DFT results

Within GGA-PBEsol, NaCaBN₂ (I4̄m2, #119) is found to have a low-frequency dielectric constant of 5.8.
molybdenum trisulfide (MoS₃) (Imma, #74) was studied in HSE, where its density of states within about 0.4 eV of the Fermi energy equals 0.501 states/eV per atom and its highest zone-center phonon frequency of the computed cell equals 470.9 cm-1.
Within HSE, sodium hexafluorostannate (Na₂SnF₆) (P3̄1m, #162) is found to have a V/N of 13.8 Å^3/atom.
Within GGA-PBEsol, Cu2In (R3m) (on the lattice of Ag2In) is found to have a density of states within about 0.2 eV of the Fermi energy of 0.371 states/eV per atom, a direction-averaged ωp of 7.682 eV, a free-carrier plasma energy in the ab plane of 7.757 eV, an intraband plasma frequency ωp (E ∥ c) of 7.530 eV, a ρ0λ averaged over transport directions of 9.292 10⁻¹⁶ Ω m² and a ρ0λ within the basal plane of 9.037 10⁻¹⁶ Ω m².
Within BLYP, Mg₃Al₂Se₆ (R3, #146) is found to have an electron effective mass m* of 0.25 m_0.
Within GGA-PBEsol, Sr2AuBi (Fm-3m) is found to have a V/N of 30.3 Å^3/atom.
Within HSE, CaB₂GeO₆ (R3̄, #148) (remark: doubtful: it includes the strain energy of another functional's geometry) is found to have a formation energy from the elements of -2.52 eV/atom.
Within HSE06+D3, alpha-nitrogen (N) is found to have a calculated VBM–CBM gap of 9.58 eV. Experimentally, N2 (Pa-3) has an optical gap of 8.5 eV (film, 6 K, VUV absorption).
Within MACE-MPA-0 (machine-learned potential), CoNiAl₂ (Cm, #8) is found to have a formation energy from the elements of -0.51 eV/atom.
CuPt-ordered InAlP2 (R3m) (+2% uniaxial strain along [0001], other dimensions held) was studied in GLLB-SC, where its calculated VBM–CBM gap equals 2.29 eV. Experimentally, Al0.5In0.5P (alloy, F-43m) has a smallest direct gap of 2.69 eV (film, 5 K).
Mg₂BeS₃ (Cc, #9) was studied in r²SCAN, where its average nearest-neighbor distance at the 4-coordinate Be site equals 2.149 Å.
Within GGA-PBEsol, ordered HgSe₀.₁₂₅Te₀.₈₇₅ (P3m1, #156) is found to have a V/N of 33.8 Å^3/atom.
Within GGA-PBEsol, Sr₂HgO₃ (R3̄m, #166) is found to have a n∞ (orientational average) of 2.003 and a signed birefringence (nε − nω) of 0.207.
CuAgAl₂C₂O₂Cl₈ (P1, #1) (+1.5% strain applied along the [010] axis) was studied in rVV10 (remark: without LO-TO splitting), where its highest phonon wavenumber at q = 0 (without LO–TO splitting) equals 2109 cm-1.
cubic tetranickel nitride (-1.6% biaxial strain parallel to (001)) was studied in GGA-PBEsol, where its V/N equals 9.7 Å^3/atom.
Within r²SCAN, LaFeGe3 (I4mm) (-2.25% biaxial strain in the (001) plane, other dimensions held) is found to have a softest optical mode frequency at q = 0 (negative if unstable) of 108.8 cm-1.
Within r²SCAN, ruthenium diselenide (RuSe₂) (P4₂/mnm, #136) is found to have a softest optical mode frequency at q = 0 (negative if unstable) of -46.75 cm-1.
Within GGA-PBEsol, ordered ZnS₀.₆Te₀.₄ (I4̄m2, #119) is found to have a bulk elastic modulus of 65 GPa.
Pb₇Se₂Te₅ (C2/m, #12) was studied in HSE, where its calculated min. direct gap equals 0.983 eV.
BaMgZrSe₄ (P4/nbm, #125) was studied in PET-OMAD-S+D3(BJ) (machine-learned potential), where its V/N equals 29.1 Å^3/atom.
Within GGA-PBEsol, Cd2B (P-3m1) is found to have a formation energy from the elements of 0.27 eV/atom.
Within r²SCAN, CsPdO6I (P312) is found to have a formation energy from the elements of -0.75 eV/atom.
Within r²SCAN, B₂PN (I4̄2d, #122) is found to have a bulk elastic modulus of 243 GPa.
Within GFN1-xTB (tight binding), InGa₅BAs₇ (R3m, #160) (remark: without LO-TO splitting) is found to have a highest phonon wavenumber at q = 0 (without LO–TO splitting) of 574 cm-1.
Zr₂TiC (P6̄m2, #187) was studied in r²SCAN, where its density of states within about 0.2 eV of the Fermi energy equals 0.575 states/eV per atom.
Within mBEEF, CrCoNi3 (Cm) (remark: doubtful: it includes the strain energy of another functional's geometry) is found to have a formation energy from the elements of 0.09 eV/atom.
V2Au (C2/m) was studied in HSE, where its formation energy from the elements equals -0.05 eV/atom.
TaMo₂Si₆ (C222, #21) was studied in LDA (remark: doubtful: it includes the strain energy of another functional's geometry), where its formation energy from the elements equals -0.54 eV/atom.
Gd2Si2O7 (C2/m) (at 10 GPa) was studied in rigid-ion Morse (force field) (remark: without LO-TO splitting), where its highest phonon wavenumber at q = 0 (without LO–TO splitting) equals 1035 cm-1.
Ni2Al2Ge (P-3m1) was studied in LDA, where its density of states within about 0.2 eV of the Fermi energy equals 0.260 states/eV per atom.
Cu₂CdGeSe₃Te (Cm, #8) (+1% strain applied along the [010] axis) was studied in GGA-PBEsol (remark: without LO-TO splitting), where its highest phonon wavenumber at q = 0 (without LO–TO splitting) equals 250 cm-1.
Sr₂Cd₂In₆O₁₂Te (Fmm2, #42) was studied in r2SCAN+D3(BJ)-ATM (remark: doubtful: it includes the strain energy of another functional's geometry), where its mixing enthalpy with respect to I4̄3m Sr₄In₆O₁₂Te and I4̄3m Cd₄In₆O₁₂Te equals 0.045 meV/atom.